Simulation summary

[MACE-MPA-0+D3(BJ) (machine-learned potential)] Ga2Al2GeO8 (C2/m, monoclinic), under uniaxial strain of +2% in the [001] direction: volume per atom = 10.5 Å³/atom
[PW91] TlBiTe2 (R-3m): volume per atom = 36.2 Å³/atom
[SevenNet-l3i5 (machine-learned potential)] ordered Ge1.5Si1.5N4 (Pm, monoclinic), (100) in-plane biaxial strain of -1%: volume per atom = 11.5 Å³/atom
[DFT (LDA)] monoclinic lanthanum tantalate, under uniaxial strain of -0.5% in the [010] direction: volume per atom = 13.1 Å³/atom; vs observed: unstrained LaTaO4 (P21/c): volume 13.59 Å³/atom (diffraction)
[DFT-PBE] ZrTa2Si6 (C222, orthorhombic): volume per atom = 15.3 Å³/atom
[PET-OMat-S (machine-learned potential)] PdCrO2 (C2/m, monoclinic), under uniaxial strain of -1.5% in the [010] direction (remark: doubtful: it relaxed to a cell whose proportions differ from the given one's by over 8%): volume per atom = 11.8 Å³/atom
[PBE+D3(BJ)] MgSnP2 (R3m, rhombohedral): volume per atom = 24.7 Å³/atom
[DFT-PBEsol] SrPbZr2O6 (Pmm2, orthorhombic): volume per atom = 14.3 Å³/atom
[DFT-PBE] CaIrS2O (Cmcm, orthorhombic), pressure: 10 GPa: volume per atom = 15.1 Å³/atom
[PET-MAD-S 1.6 (machine-learned potential)] yttrium nitride (YN) (P-6m2, hexagonal): volume per atom = 14.7 Å³/atom; vs observed: YN (Fm-3m): volume 14.65 Å³/atom (diffraction)
[SevenNet-l3i5 (machine-learned potential)] CeNi4Si (Cmmm), +0.75% biaxial strain in the (001) plane: volume per atom = 13.9 Å³/atom
[DFT-PBEsol] FePt2Ni (P4/mmm, tetragonal): volume per atom = 13.2 Å³/atom
[DFT-PBEsol] ordered Zr2In0.5Al0.5N (P-6m2, hexagonal): volume per atom = 16.6 Å³/atom
[DFT-PBEsol] MgSn2O5 (Cmcm, orthorhombic): volume per atom = 13.1 Å³/atom
[DFT-PBEsol] ScInGa2O6 (R3, rhombohedral), pressure: 12 GPa: volume per atom = 10.2 Å³/atom
[DFT-PBEsol] Ti4Al2CN (P-3m1, trigonal), under uniaxial strain of -0.5% in the [1-100] direction: volume per atom = 13.2 Å³/atom